LaPdTe (space group P-6m2) was studied in r2SCAN, where its lowest ω_opt(Γ) (< 0 if imaginary) equals 22.00 cm^-1.
Within PBEsol, orthorhombic CdHg3SeTe3 (space group #25) is found to have a calculated E_g of 0.0 eV.
Within LDA, cubic CoGeIrMn (space group #216) (P = 12 GPa) is found to have a volume of 12 A^3/atom.
Within PBEsol, rhombohedral GeLa2MgO6 (space group #148) is found to have a mass per unit volume of 6.722 g/cm³, a ⟨d_NN⟩ of 2.015 Å, a unit-cell edge length a of 5.512 Å, a c of 13.26 Å and an avg. NN distance at the La site (3 neighbors) of 2.414 Å.
Within PET-OMat-S (machine-learned potential), tetragonal Ga2NiPd (space group #123) is found to have a bulk modulus of 136 GPa.
Within HSE06, NiAs-type SeTi (space group #194) (biaxially strained by +2% in the (11-20) plane, cell otherwise fixed) (remark: doubtful) is found to have a ⟨v_F⟩ of 3.198 10⁵ m/s.
Within PET-OMat-S (machine-learned potential), YAlO3 (space group Pmc21) (remark: without LO-TO splitting) is found to have a highest Γ-point phonon frequency of 773 cm^-1.
tetragonal La3Sb4Sc4Y (space group #107) was studied in PBEsol, where its N(E) within ~0.4 eV of E_F equals 1.168 states/eV per atom.
tetragonal AsBaFe2Sb (space group #107) was studied in PET-OMat-S (machine-learned potential), where its volume equals 22 A^3/atom.
NbS2IBr (space group P-1) was studied in r2SCAN+D3(BJ), where its mass per unit volume equals 4.543 g/cm³, its ⟨d_NN⟩ equals 2.439 Å, its unit-cell edge length a equals 6.613 Å, its cell length b equals 6.803 Å, its c equals 7.668 Å and its average first-shell bond length around the S site equals 2.012 Å.
monoclinic C2Cl4S2 (space group #14) (P = 6 GPa) was studied in rVV10, where its calculated E_g equals 2.5 eV.
Within PBEsol+SOC, tetragonal AgAl6Cu (space group #123) is found to have a N(E) within ~0.2 eV of E_F of 0.357 states/eV per atom.
Within rVV10, orthorhombic NbO5V (space group #31) is found to have a formation energy of -2.6 eV per atom.
tetragonal Ge4TaV4Zr3 (space group #107) was studied in PBEsol, where its volume equals 16 A^3/atom.
Within LAK, Ca2SnO4 (space group I4/mmm) is found to have a volume of 14 A^3/atom. When Ca2SnO4 (Pbam) is measured, the volume is 13.02 Å³/atom (diffraction).
Within WC, tetragonal Bi2O2Se (space group #139) (ε_biax = +3% in the (110) plane) is found to have a volume of 19 A^3/atom. In experiments on unstrained Bi2O2Se (I4/mmm), the volume is 18.49 Å³/atom (diffraction).
monoclinic AcLuO3 (space group #8) was studied in r2SCAN, where its orientationally averaged refractive index in the long-wavelength limit equals 2.057.
Within r2SCAN, trigonal BaMg2S3 (space group #164) is found to have a mass per unit volume of 3.548 g/cm³, a ⟨d_NN⟩ of 2.740 Å, a unit-cell edge length a of 3.936 Å, a c of 9.839 Å and an avg. NN distance at the Mg site (6 neighbors) of 2.682 Å.
Within PBEsol, orthorhombic Cu3Ni (space group #65) is found to have a total EPC strength λ of 0.092 and a conduction-electron mean free path at 300 K of 30.50 nm.
Within HSE06, orthorhombic Al3Au2HfIrTi2 (space group #38) is found to have a N(E) within ~0.2 eV of E_F of 0.437 states/eV per atom.
Within MACE-MPA-0 (machine-learned potential), tetragonal BCo2 (space group #140) (biaxially strained by +1.6% in the (001) plane, cell otherwise fixed) (remark: without LO-TO splitting) is found to have a highest Γ-point phonon frequency of 461 cm^-1.
hexagonal Ag2Sc3Zn3 (space group #189) was studied in PET-OMAD-S (machine-learned potential), where its stiffness matrix element C44 equals 45.46 GPa, its isotropic Poisson ratio (VRH) equals 0.342, its longitudinal sound velocity v_l (polycrystalline) equals 4.418 km s⁻¹, its v_t (polycrystal) equals 2.165 km s⁻¹ and its Debye temperature from elastic constants equals 274.2 K.
Within PET-OMat-S (machine-learned potential), tetragonal Al3Rh (space group #129) is found to have a stiffness matrix element C44 of 13.15 GPa, an isotropic Poisson ratio (VRH) of 0.385, a longitudinal sound velocity v_l (polycrystalline) of 5.398 km s⁻¹, a v_t (polycrystal) of 2.333 km s⁻¹ and a Debye temperature from elastic constants of 316.4 K.
Within r2SCAN+D3(BJ), MgHg4S4Se (space group R3m) (-0.8% biaxial strain in the (0001) plane) is found to have a volume of 25 A^3/atom.